Computed values

In experiments on AgSbS2 (C2/c), the volume is 23.17 Å³/atom (diffraction). DFT (r2SCAN) predicts that AgSbS2 (Pnma) has a volume of 23.9 Å³/atom.
r2SCAN+rVV10 gives TlCuZn2Br6 (C2/c) a volume of 30.8 Å³/atom.
DFT (r2SCAN) gives the Au-Zn-Al compound AuZnAl4 (P4/mmm) a volume of 17.6 Å³/atom.
DFT (r2SCAN) gives Zr6CP2 (C2/m) a volume of 18.2 Å³/atom.
DFT (r2SCAN) gives Ti2TaAl (P4/mmm) a volume of 17.0 Å³/atom.
r2SCAN+rVV10 gives C22H32N12O10Zn (P-1) a volume of 8.6 Å³/atom.
DFT (r2SCAN) predicts that the Zr-Co-Ni-Al compound Zr3Co2NiAl3 (P-62m) has a volume of 15.7 Å³/atom.
DFT (r2SCAN) gives ZrTiAgAu (P4mm) a volume of 18.5 Å³/atom.